Simulation summary

| Crystal | Symmetry | Case | experiment | Theory | Remark | V/N [A^3/atom] |
|---|---|---|---|---|---|---|
| ordered In0.25Ga0.5Al0.25P | No. 8 | - | - | GFN1-xTB (tight binding) | - | 22.9 |
| trilithium niobate | No. 139 | ε_biax = -1.5% in the (110) plane | unstrained Li3NbO4 (C2/m): volume = 9.39 Å³/atom (20 K, diffraction) | DFT (LDA) | - | 8.3 |
| SrMg2As2 | I4/mmm | - | - | DFT (r2SCAN) | - | 24.4 |
| zinc tin nitride | No. 166 | - | - | hybrid DFT (HSE06) | - | 11.2 |
| AuMg2Sr | No. 63 | - | - | vdW-DF3-opt2 | - | 25.6 |
| PS2 | No. 12 | - | - | MACE-MPA-0+D3(BJ) (machine-learned potential) | - | 21.3 |
| MgBaB2O5 | No. 5 | - | - | r²SCAN+D3(BJ) | - | 12.9 |
| FeNbF6 | Fm-3m | +1% biaxial strain in the (001) plane | unstrained FeNbF6 (R-3): volume = 14.92 Å³/atom (diffraction) | DFT (PBEsol) | - | 16.2 |
| K2NiF4-type dibarium stannate | - | - | volume = 16.17 Å³/atom (diffraction) | mBEEF | - | 16.6 |
| CuV2 | No. 69 | - | - | hybrid DFT (HSE06) | - | 12.7 |
| oxygen | No. 136 | P = 1.5 GPa | - | r²SCAN+D3(BJ) | doubtful: two programs disagree under rVV10 | 14.8 |
| ordered Mg2Ta0.5Nb0.5N3 | No. 8 | - | - | DFT (r2SCAN) | - | 13.2 |
| Mg3BaTe4 | No. 221 | - | - | SCAN+rVV10 | - | 31.7 |
| B3 aluminium antimonide | - | - | volume = 28.86 Å³/atom (diffraction) | AFQMC | - | 28.9 |
| Ba2LaTaSe6 | R-3 | - | - | GAM | - | 32.3 |
| PbAl3Ta2 | No. 69 | - | - | DFT (PBEsol) | - | 21.9 |
| YSc6N7 | No. 139 | - | - | DFT (PBEsol) | - | 11.6 |
| WYN3 | No. 161 | - | - | SevenNet-0 (machine-learned potential) | - | 12.9 |
| ordered In1.5Al0.5SbTe3 | No. 12 | - | - | SevenNet-0 (machine-learned potential) | - | 32.4 |
| monoclinic zirconium(IV) oxide | - | P = 10 GPa | ZrO2 (P21/c) at ambient pressure: volume = 11.72 Å³/atom (diffraction) | rigid-ion Morse (force field) | - | 11.2 |
| Ba3SrSn2S8 | C2 | - | - | HISS | - | 29.5 |
| BiFr4AsN4 | No. 42 | - | - | DFT (r2SCAN) | - | 36.4 |
| SnZn2AgSr | No. 44 | - | - | N12 | - | 22.2 |
| Ti2PbSnO6 | No. 99 | - | - | MACE-MPA-0+D3(BJ) (machine-learned potential) | - | 13.8 |